Calculated properties

InGaN2 (Cm, monoclinic), C(N) defect (site 8 of 8), substitution level 1/16 by HSE06 hybrid DFT (remark: doubtful: a missing or small moment may come from starting with too little spin, or none) → calculated largest energy gap near the Fermi level 1.212 eV, calculated ε(lowest unoccupied) − ε(highest occupied) 0.000 eV; vs experimental value: In0.5Ga0.5N (alloy, wurtzite, P63mc): band gap 1.75 eV (film, 295 K, optical absorption)
Engel's salt (KMgH9C2O10) by DD-RSH-CAM → calculated largest energy gap near the Fermi level 10.19 eV, calculated ε(lowest unoccupied) − ε(highest occupied) 10.19 eV
Cs4HCl2Br (P2/m, monoclinic), V(Cl)^{0} defect (site 2 of 2), periodic cell with 32 atoms by DFT-LDA → calculated largest energy gap near the Fermi level 2.207 eV, calculated ε(lowest unoccupied) − ε(highest occupied) 0.196 eV
CuBC4N4 (P-43m) by PBEsol+U → calculated largest energy gap near the Fermi level 4.082 eV, calculated ε(lowest unoccupied) − ε(highest occupied) 4.082 eV
BiAsSe3 (R3m, rhombohedral), Si(As) defect, substitution level 1/7 by HSE06 hybrid DFT (remark: doubtful: the cells may differ in a second way, such as a distortion that only some of them made, so their differences needn't come from the stated change) → calculated largest energy gap near the Fermi level 0.681 eV, calculated ε(lowest unoccupied) − ε(highest occupied) 0.681 eV
Ge7SbSi16 (C2/m), close pair by MS-PBEl → calculated largest energy gap near the Fermi level 0.269 eV, calculated ε(lowest unoccupied) − ε(highest occupied) 0.000 eV
Mo2S3Se (R3m), neutral Mo vacancy (site 1 of 4), 36-atom cell by rVV10 → calculated largest energy gap near the Fermi level 0.483 eV, calculated ε(lowest unoccupied) − ε(highest occupied) 0.483 eV; vs experimental value: Mo2S3Se (alloy, P63/mmc): optical gap 1.79 eV (1 layer, photoluminescence)
Y2Sc2GaN5 (R-3m), neutral Y vacancy, 30-atom cell by DD-RSH-CAM (remark: doubtful: the moment doesn't fit the electron count, so bands are partly filled on this k-mesh) → calculated largest energy gap near the Fermi level 1.465 eV, calculated ε(lowest unoccupied) − ε(highest occupied) 0.000 eV, net spin magnetic moment per cell 2.5 μB, largest atomic spin magnetic moment 0.523 μB
KNaLi2S2 (P4mm, tetragonal) by HSE06 hybrid DFT → calculated largest energy gap near the Fermi level 3.689 eV, calculated ε(lowest unoccupied) − ε(highest occupied) 3.689 eV
Ba2CN2BrI (Cm, monoclinic), N(Br)^{0} defect, periodic cell with 28 atoms by DFT-LDA (remark: doubtful) → calculated largest energy gap near the Fermi level 1.951 eV
hafnium germanate (P4/nbm, tetragonal), Ti(Hf) defect, substitution level 1/8 by HSE06 hybrid DFT → calculated largest energy gap near the Fermi level 3.933 eV, calculated ε(lowest unoccupied) − ε(highest occupied) 3.933 eV
Rb2Pt3S4 (Fmmm, orthorhombic) by DFT-LDA → calculated largest energy gap near the Fermi level 1.291 eV, calculated ε(lowest unoccupied) − ε(highest occupied) 1.291 eV
GaAl5Sb6 (Pmm2, orthorhombic), Ga(Sb)^{0} defect (site 1 of 4), periodic cell with 48 atoms by HLE16 (remark: doubtful: the moment doesn't fit the electron count, so bands are partly filled on this k-mesh) → calculated largest energy gap near the Fermi level 0.606 eV, calculated ε(lowest unoccupied) − ε(highest occupied) 0.000 eV
Sr3NiIrO6 (R-3c, rhombohedral), Ir(i)^{0} defect, periodic cell with 44 atoms by HSE03 → calculated largest energy gap near the Fermi level 1.396 eV, calculated ε(lowest unoccupied) − ε(highest occupied) 0.119 eV, net spin magnetic moment per cell 11 μB, largest atomic spin magnetic moment 1.724 μB
tetragonal tungsten trioxide (P4/ncc, tetragonal), Li(W) defect, substitution level 1/8 by HSE06 hybrid DFT → calculated largest energy gap near the Fermi level 2.283 eV, calculated ε(lowest unoccupied) − ε(highest occupied) 0.000 eV, largest atomic spin magnetic moment 0.807 μB; vs experimental value: undoped WO3 (phase not stated): band gap 2.8 eV (orthorhombic)
HfSn2SiO8 (I-4m2, tetragonal), Ge(Si) defect, substitution level 1/4 by RS-DDH → calculated largest energy gap near the Fermi level 4.794 eV, calculated ε(lowest unoccupied) − ε(highest occupied) 4.794 eV
NaAu3HfTe4 (P-43m), neutral Au vacancy, 36-atom cell by GAM → calculated largest energy gap near the Fermi level 0.735 eV, calculated ε(lowest unoccupied) − ε(highest occupied) 0.000 eV
chalcopyrite silver aluminum selenide, Co(Al) defect, doped with 25% cobalt by r²SCANh (remark: doubtful: the moment doesn't fit the electron count, so bands are partly filled on this k-mesh) → calculated largest energy gap near the Fermi level 1.715 eV, calculated ε(lowest unoccupied) − ε(highest occupied) 0.000 eV, net spin magnetic moment per cell 2.5 μB, largest atomic spin magnetic moment 2.424 μB; vs experimental value: undoped AgAlSe2 (I-42d): band gap 2.55 eV
Ga8RhSe7 (P-3m1), far pair by DFT-LDA → calculated largest energy gap near the Fermi level 0.630 eV, calculated ε(lowest unoccupied) − ε(highest occupied) 0.000 eV
YSc5InN7 (Cm, monoclinic), V(N)^{0} defect (site 7 of 7), periodic cell with 28 atoms by HSE06 hybrid DFT → calculated largest energy gap near the Fermi level 1.223 eV, calculated ε(lowest unoccupied) − ε(highest occupied) 0.000 eV
RbMnCl2Br (I4/mcm, tetragonal) by HSE06 hybrid DFT → calculated largest energy gap near the Fermi level 5.257 eV, calculated ε(lowest unoccupied) − ε(highest occupied) 5.257 eV, largest atomic spin magnetic moment 4.517 μB
MnHfF6 (Fm-3m, cubic), V(Mn)^{0} defect, periodic cell with 32 atoms by HSE06 hybrid DFT → calculated largest energy gap near the Fermi level 3.778 eV, calculated ε(lowest unoccupied) − ε(highest occupied) 0.000 eV, net spin magnetic moment per cell 13 μB, largest atomic spin magnetic moment 4.124 μB
Cd2Zn3S3Se2 (Cm), neutral S vacancy (next to 1 Cd and 3 Zn), 30-atom cell by DFT (PBEsol) → calculated largest energy gap near the Fermi level 0.945 eV, calculated ε(lowest unoccupied) − ε(highest occupied) 0.945 eV
zircon-type ZrSiO4, Ga(Si) defect, substitution level 1/6 by HSE06 hybrid DFT → calculated largest energy gap near the Fermi level 5.970 eV, calculated ε(lowest unoccupied) − ε(highest occupied) 0.000 eV, net spin magnetic moment per cell 1 μB, largest atomic spin magnetic moment 0.124 μB; vs experimental value: undoped ZrSiO4 (body-centred tetragonal, I41/amd): band gap 6.5 eV (approximate experimental value)